wurtzite GaSb in P63mc
functional: WC
elastic stiffness constant C$_{44}$: 23.92 GPa
Poisson's ratio (Voigt–Reuss–Hill average): 0.255
Vickers hardness (empirical model): 4.450 GPa
longitudinal acoustic velocity (polycrystalline average): 4.046 km/s
polycrystalline transverse sound velocity: 2.321 km/s
θ$_D$ from elastic constants: 249.7 K
measured: GaSb (F-43m): longitudinal speed of sound 4.26 km/s (298 K), transverse speed of sound 2.52 km/s, Debye temperature 265 K; GaSb (sphalerite, F-43m): Poisson's ratio 0.3; GaSb (zincblende, F-43m): Knoop hardness 448 kgf/mm² (300 K)

Mg$_2$TiGeO$_6$ in R3, rhombohedral
functional: rigid-ion Morse (force field)
elastic stiffness constant C$_{44}$: 59.88 GPa

MgCd$_2$Mn$_3$Te$_6$ in P4/mmm, tetragonal
functional: MACE-MPA-0 (machine-learned potential)
elastic stiffness constant C$_{44}$: 19.41 GPa

MgZn$_2$S$_2$Se in P3m1, trigonal
functional: PET-OMAD-S+D3(BJ) (machine-learned potential)
elastic stiffness constant C$_{44}$: 20.49 GPa
Poisson's ratio (Voigt–Reuss–Hill average): 0.339
longitudinal acoustic velocity (polycrystalline average): 5.056 km/s
polycrystalline transverse sound velocity: 2.495 km/s
θ$_D$ from elastic constants: 303.7 K

InGaSeTe in P-3m1, trigonal
functional: PBE+D3(BJ)
elastic stiffness constant C$_{44}$: 10.30 GPa
Poisson's ratio (Voigt–Reuss–Hill average): 0.260

ZrNb$_3$Mo$_2$C$_3$ in P3m1, trigonal
functional: PET-OMat-S (machine-learned potential)
elastic stiffness constant C$_{44}$: 56.01 GPa
Poisson's ratio (Voigt–Reuss–Hill average): 0.324
longitudinal acoustic velocity (polycrystalline average): 6.280 km/s
polycrystalline transverse sound velocity: 3.202 km/s
θ$_D$ from elastic constants: 442.4 K

Zr3Si3N8 in R3
functional: PET-OMat-S (machine-learned potential)
elastic stiffness constant C$_{44}$: 81.77 GPa
Poisson's ratio (Voigt–Reuss–Hill average): 0.282
longitudinal acoustic velocity (polycrystalline average): 7.289 km/s
polycrystalline transverse sound velocity: 4.018 km/s
θ$_D$ from elastic constants: 581.7 K

HfZr$_2$SiO$_8$ in I-42m, tetragonal
functional: PET-OMat-S (machine-learned potential)
elastic stiffness constant C$_{44}$: 18.76 GPa
Poisson's ratio (Voigt–Reuss–Hill average): 0.394

fcc thorium, face-centered cubic starting structure
functional: r²SCAN
elastic stiffness constant C$_{44}$: 56.58 GPa
Poisson's ratio (Voigt–Reuss–Hill average): 0.204
longitudinal acoustic velocity (polycrystalline average): 2.922 km/s
polycrystalline transverse sound velocity: 1.783 km/s
θ$_D$ from elastic constants: 183.9 K
measured: C44 48.08 GPa (α, fcc, single crystal, 160 K), Poisson's ratio 0.27 (polycrystal, 295 K), longitudinal speed of sound 2.862 km/s (cubic, 0 K), transverse speed of sound 1.63 km/s (fcc), Debye temperature 163.83 K (from elastic constants, zero-temperature value, extrapolated from 4 K)

BaNa$_2$S$_2$ in P-3m1, trigonal
functional: PET-OMAD-S+D3(BJ) (machine-learned potential)
elastic stiffness constant C$_{44}$: 25.18 GPa
Poisson's ratio (Voigt–Reuss–Hill average): 0.274
longitudinal acoustic velocity (polycrystalline average): 4.576 km/s
polycrystalline transverse sound velocity: 2.554 km/s
θ$_D$ from elastic constants: 288.5 K

Sr2ScNbO6 in P4/mmm
functional: MACE-MPA-0 (machine-learned potential)
elastic stiffness constant C$_{44}$: 66.41 GPa

MgCdTe2 in I-42d
functional: MACE-MPA-0 (machine-learned potential)
elastic stiffness constant C$_{44}$: 17.30 GPa

Ca2H2ClBr in P4mm
functional: PET-MAD-S 1.6+D3(BJ) (machine-learned potential)
elastic stiffness constant C$_{44}$: 30.49 GPa

In$_2$PAs in P3m1, trigonal
functional: PET-OMAD-S (machine-learned potential)
elastic stiffness constant C$_{44}$: 23.66 GPa
Poisson's ratio (Voigt–Reuss–Hill average): 0.300
Vickers hardness (empirical model): 4.093 GPa
longitudinal acoustic velocity (polycrystalline average): 4.274 km/s
polycrystalline transverse sound velocity: 2.284 km/s
θ$_D$ from elastic constants: 253.8 K

GeSiS$_4$ in I-4, tetragonal
functional: MACE-MPA-0+D3(BJ) (machine-learned potential)
elastic stiffness constant C$_{44}$: 30.38 GPa
Poisson's ratio (Voigt–Reuss–Hill average): 0.234
longitudinal acoustic velocity (polycrystalline average): 4.550 km/s
polycrystalline transverse sound velocity: 2.681 km/s
θ$_D$ from elastic constants: 314.4 K

Ba$_2$SrZr$_3$O$_9$ in P-3m1, trigonal
functional: SevenNet-l3i5 (machine-learned potential)
elastic stiffness constant C$_{44}$: 94.16 GPa
Poisson's ratio (Voigt–Reuss–Hill average): 0.261
longitudinal acoustic velocity (polycrystalline average): 6.819 km/s
polycrystalline transverse sound velocity: 3.877 km/s
θ$_D$ from elastic constants: 518.0 K

Mg$_2$Zn$_3$O$_5$ in R3m, rhombohedral
functional: MACE-MPA-0 (machine-learned potential)
elastic stiffness constant C$_{44}$: 38.43 GPa
Poisson's ratio (Voigt–Reuss–Hill average): 0.341
longitudinal acoustic velocity (polycrystalline average): 6.496 km/s
polycrystalline transverse sound velocity: 3.191 km/s
θ$_D$ from elastic constants: 461.9 K

Hg$_5$S$_3$Se$_2$ in I-4m2, tetragonal, in the unit cell of Cd$_5$S$_3$Se$_2$
functional: PET-OMat-S (machine-learned potential)
elastic stiffness constant C$_{44}$: 23.59 GPa
Poisson's ratio (Voigt–Reuss–Hill average): 0.368
longitudinal acoustic velocity (polycrystalline average): 3.120 km/s
polycrystalline transverse sound velocity: 1.424 km/s
θ$_D$ from elastic constants: 158.1 K

WPdGe in P-62m, hexagonal
functional: MACE-MPA-0 (machine-learned potential)
elastic stiffness constant C$_{44}$: 113.2 GPa
Poisson's ratio (Voigt–Reuss–Hill average): 0.381
longitudinal acoustic velocity (polycrystalline average): 5.058 km/s
polycrystalline transverse sound velocity: 2.214 km/s
θ$_D$ from elastic constants: 302.0 K

Ni2ZnTi in Fm-3m
functional: GGA-PBEsol
elastic stiffness constant C$_{44}$: 104.2 GPa
Poisson's ratio (Voigt–Reuss–Hill average): 0.359

Ru$_6$AgNi in P-6m2, hexagonal
functional: MACE-MPA-0 (machine-learned potential)
elastic stiffness constant C$_{44}$: 90.50 GPa
Poisson's ratio (Voigt–Reuss–Hill average): 0.319
longitudinal acoustic velocity (polycrystalline average): 5.989 km/s
polycrystalline transverse sound velocity: 3.088 km/s
θ$_D$ from elastic constants: 429.2 K

indium nitride (InN)
functional: GGA-PBE
elastic stiffness constant C$_{44}$: 47.12 GPa
Poisson's ratio (Voigt–Reuss–Hill average): 0.309
Vickers hardness (empirical model): 8.039 GPa
longitudinal acoustic velocity (polycrystalline average): 5.380 km/s
polycrystalline transverse sound velocity: 2.830 km/s
θ$_D$ from elastic constants: 373.2 K
measured: Vickers hardness 11.2 GPa, Debye temperature 660 K (wurtzite, calorimetric, calorimetry); InN (P63mc): C44 55 GPa (film, grazing-incidence inelastic x-ray scattering)

Hg2Zn3S4Se in R3m
functional: Stillinger-Weber (force field)
elastic stiffness constant C$_{44}$: 26.14 GPa
Poisson's ratio (Voigt–Reuss–Hill average): 0.338
longitudinal acoustic velocity (polycrystalline average): 4.487 km/s
polycrystalline transverse sound velocity: 2.221 km/s
θ$_D$ from elastic constants: 262.8 K

PbGe$_3$ in P-4m2, tetragonal, in the unit cell of SnGe$_3$
functional: DFT-LDA
elastic stiffness constant C$_{44}$: 45.96 GPa
Poisson's ratio (Voigt–Reuss–Hill average): 0.265
longitudinal acoustic velocity (polycrystalline average): 4.030 km/s
polycrystalline transverse sound velocity: 2.279 km/s
θ$_D$ from elastic constants: 259.7 K

La$_2$Mg$_{17}$ in R-3m, rhombohedral
functional: PET-OMat-S (machine-learned potential)
elastic stiffness constant C$_{44}$: 21.51 GPa
Poisson's ratio (Voigt–Reuss–Hill average): 0.234
longitudinal acoustic velocity (polycrystalline average): 5.366 km/s
polycrystalline transverse sound velocity: 3.161 km/s
θ$_D$ from elastic constants: 357.8 K

CuCd$_5$O$_6$ in P31m, trigonal
functional: MACE-MPA-0 (machine-learned potential)
elastic stiffness constant C$_{44}$: 15.93 GPa

palladium (Pd)
functional: AM05
elastic stiffness constant C$_{44}$: 82.00 GPa
Poisson's ratio (Voigt–Reuss–Hill average): 0.374
longitudinal acoustic velocity (polycrystalline average): 4.804 km/s
polycrystalline transverse sound velocity: 2.158 km/s
θ$_D$ from elastic constants: 296.7 K
measured: C44 71.6 GPa (single crystal, 298 K), Poisson's ratio 0.39 (polycrystal, 295 K), longitudinal speed of sound 4.68 km/s (polycrystal), transverse speed of sound 2.005 km/s (cubic, 0 K), Debye temperature 275 K (from elastic constants, elastic constants extrapolated to 0 K)

ScInSe$_3$ in P3m1, trigonal
functional: PBE+D3(BJ)
elastic stiffness constant C$_{44}$: -1.02 GPa

trigonal Te in P3221
functional: PBE+D3(BJ)
elastic stiffness constant C$_{44}$: 47.71 GPa
Poisson's ratio (Voigt–Reuss–Hill average): 0.230
longitudinal acoustic velocity (polycrystalline average): 3.215 km/s
polycrystalline transverse sound velocity: 1.904 km/s
θ$_D$ from elastic constants: 197.6 K
measured: C44 30.94 GPa (trigonal, single crystal, 298 K), Poisson's ratio 0.33 (hexagonal), longitudinal speed of sound 2.61 km/s, transverse speed of sound 1.41 km/s (polycrystal, 98% dense, ultrasonic pulse-echo), Debye temperature 153 K (trigonal)

Sn2SSe in R-3m
functional: GGA-PBE
elastic stiffness constant C$_{44}$: 43.87 GPa
Poisson's ratio (Voigt–Reuss–Hill average): 0.250
longitudinal acoustic velocity (polycrystalline average): 4.092 km/s
polycrystalline transverse sound velocity: 2.363 km/s
θ$_D$ from elastic constants: 261.6 K

InGa$_3$N$_4$ in P-4m2, tetragonal
functional: PET-OMat-S+D3(BJ) (machine-learned potential)
elastic stiffness constant C$_{44}$: 120.8 GPa
Poisson's ratio (Voigt–Reuss–Hill average): 0.264
Vickers hardness (empirical model): 13.47 GPa
longitudinal acoustic velocity (polycrystalline average): 6.640 km/s
polycrystalline transverse sound velocity: 3.758 km/s
θ$_D$ from elastic constants: 536.2 K

HfZrN2 in P-3m1
functional: MACE-MPA-0 (machine-learned potential)
elastic stiffness constant C$_{44}$: 92.22 GPa
Poisson's ratio (Voigt–Reuss–Hill average): 0.277
longitudinal acoustic velocity (polycrystalline average): 6.408 km/s
polycrystalline transverse sound velocity: 3.557 km/s
θ$_D$ from elastic constants: 511.0 K